{"compound": "Cd2HgSe3", "space_group": "I-4m2, no. 119", "method": "GGA-PBEsol", "remark": "without LO-TO splitting", "highest optical phonon frequency at Γ [cm⁻¹]": 183}
{"compound": "ordered CdTe0.75Se0.25", "space_group": "P-43m, no. 215", "method": "LDA+U", "calculated band-gap energy [eV]": 0.42}
{"compound": "B5AsSb4", "space_group": "R3m, no. 160", "method": "WC", "harmonic average of the effective mass of holes over crystal directions [mₑ]": 0.214}
{"compound": "GeSiO4", "space_group": "P-421m", "method": "MACE-MPA-0 (machine-learned potential)", "elastic constant C44 [GPa]": 181.8}
{"compound": "cubic BaZrO3", "space_group": "Pm-3m, no. 221", "lab value": "band gap 5.33 eV (cubic perovskite)", "method": "HSE06@PBE", "calculated band-gap energy [eV]": 4.97}
{"compound": "CdInGaS4", "space_group": "P222, no. 16", "method": "PBEsol+D3(BJ)", "lowest optical-branch frequency at the BZ center (negative for an imaginary mode) [cm⁻¹]": 57.91}
{"compound": "rutile MnF2", "space_group": "P42/mnm, no. 136", "method": "GGA-PBEsol", "electron band mass [mₑ]": 0.49}
{"compound": "MgCdZnSe3", "space_group": "P3m1", "method": "PET-OMAD-S+D3(BJ) (machine-learned potential)", "formation energy per atom [eV/atom]": -0.73}
{"compound": "CdP4", "space_group": "P21/c", "system": "+2.25% uniaxial strain along [001]", "method": "GGA-PBE", "remark": "doubtful: it includes the strain energy of another functional's geometry", "E_strained − E_unstrained [meV/atom]": -0.703}
{"compound": "Pb6S3SeTe2", "space_group": "C2/m, no. 12", "method": "PET-OMAD-S (machine-learned potential)", "G_VRH [GPa]": 22.66, "VRH Young's modulus [GPa]": 58.62, "ν_VRH": 0.294, "polycrystalline P-wave velocity [km/s]": 3.098, "transverse sound velocity v_t of the polycrystalline aggregate [km/s]": 1.674, "elastic-constant Debye temperature T_D [K]": 181.8}
{"compound": "SrS2", "space_group": "I4/mcm", "method": "GGA-PBEsol", "static relative permittivity": 10.1}
{"compound": "SnGeSi2O8", "space_group": "Cmm2, no. 35", "system": "under biaxial strain of -3% in the (001) plane, other dimensions fixed", "method": "GGA-PBE", "harmonic average of the effective mass of holes over crystal directions [mₑ]": 1.412, "E_strained − E_unstrained [meV/atom]": 26.06, "average in-plane stress (tensile positive) [GPa]": -15.88}
{"compound": "AlB5N6", "space_group": "P-62m", "system": "at 1 GPa", "method": "PBE+D3(BJ)", "volume change [%]": -2.877}
{"compound": "ordered Si0.5Ge0.25Sn0.25", "space_group": "R3m, no. 160", "system": "uniaxial strain ∥ [0001]: -1%", "method": "GFN1-xTB (tight binding)", "E_strained − E_unstrained [meV/atom]": 0.909, "uniaxial stress (tension positive) [GPa]": -1.179}
{"compound": "C", "space_group": "Fmmm", "lab value": "C (Fmmm): highest zone-centre phonon 1584 cm⁻¹ (nanostructure, Raman)", "method": "rev-vdW-DF2", "remark": "without LO-TO splitting", "highest optical phonon frequency at Γ [cm⁻¹]": 1557}
{"compound": "ordered Cs0.5Rb0.5H", "space_group": "P4/mmm, no. 123", "method": "vdW-DF-C09", "formation energy per atom [eV/atom]": -0.41}
{"compound": "spinel CoGa2O4", "system": "uniaxial strain ∥ [110]: -1%", "method": "GGA-PBE", "volumetric mass density [g/cm^3]": 5.804, "average nearest-neighbor distance [angstrom]": 1.996, "shortest Co nearest-neighbour distance [angstrom]": 1.985, "largest Co–ligand distance in the first coordination shell [angstrom]": 1.991, "mean transverse strain ε_trans [%]": 0.305}
{"compound": "Ag2In3", "space_group": "C2/m, no. 12", "method": "GGA-PBEsol", "remark": "doubtful: the k-mesh, or the interpolation on it, may be too coarse", "a [angstrom]": 5.756, "unit-cell parameter b [angstrom]": 3.211, "cell parameter along the c axis [angstrom]": 11.56, "average nearest-neighbor distance [angstrom]": 2.891, "lattice angle β of the conventional cell [degrees]": 98.93, "shortest In nearest-neighbour distance [angstrom]": 2.890}
{"compound": "BaSrTi2O6", "space_group": "Amm2, no. 38", "system": "uniaxial strain ∥ [100]: +0.5%", "method": "rigid-ion Morse (force field)", "remark": "doubtful", "E_strained − E_unstrained [meV/atom]": 0.160, "uniaxial stress (tension positive) [GPa]": 0.766}
{"compound": "MnFePtNi", "space_group": "Cmmm, no. 65", "system": "under 1.5 GPa pressure", "method": "GGA-PBE", "net magnetic moment μ [Bohr magnetons per atom]": 1.30}
{"compound": "PtNiCu2", "space_group": "Cm, no. 8", "method": "SevenNet-0 (machine-learned potential)", "formation energy per atom [eV/atom]": -0.09}
{"compound": "2H-Si", "lab value": "highest zone-centre phonon 516 cm⁻¹ (4-layer polytype, powder, Raman at room temperature)", "method": "PW91", "remark": "without LO-TO splitting", "highest optical phonon frequency at Γ [cm⁻¹]": 497}
{"compound": "ordered Ga0.625Al0.375S", "space_group": "P3m1, no. 156", "method": "PET-OMat-S+D3(BJ) (machine-learned potential)", "mean atomic volume [Å³/atom]": 21.3}
{"compound": "InGaPAs", "space_group": "P3m1, no. 156", "method": "optB88-vdW", "mean atomic volume [Å³/atom]": 25.5}
{"compound": "H2CdO2", "system": "2D sheet, under an in-plane biaxial strain of -2%", "method": "GGA-PBEsol", "E_strained − E_unstrained [meV/atom]": 4.422, "mean in-plane 2D stress (positive = tensile) [N/m]": -1.450}
{"compound": "WCS", "space_group": "C2/m, no. 12", "method": "PET-MAD-S 1.6 (machine-learned potential)", "formation energy per atom [eV/atom]": 0.23}
{"compound": "V3Fe8Al", "space_group": "P3m1", "method": "GGA-PBE", "net magnetic moment μ [Bohr magnetons per atom]": 0.66}
{"compound": "γ-InSe", "space_group": "R3m, no. 160", "system": "uniaxial strain ∥ [0001]: +2%", "method": "PET-OMat-S+D3(BJ) (machine-learned potential)", "lowest optical-branch frequency at the BZ center (negative for an imaginary mode) [cm⁻¹]": 35.31}
{"compound": "Hf2Sn2PtSe10", "space_group": "P3m1, no. 156", "method": "HSE", "calculated band-gap energy [eV]": 0.49}
{"compound": "GaAlPSb", "space_group": "Cm, no. 8", "method": "PET-MAD-S 1.6 (machine-learned potential)", "formation energy per atom [eV/atom]": -0.37}
{"compound": "akimotoite (MgSiO3)", "space_group": "R-3, no. 148", "system": "biaxial ε_∥ = +1.5%, (0001) plane", "method": "MACE-MPA-0 (machine-learned potential)", "lowest optical-branch frequency at the BZ center (negative for an imaginary mode) [cm⁻¹]": 260.1}
{"compound": "WC-type TaAs", "method": "r²SCAN", "calculated band-gap energy [eV]": 0.00}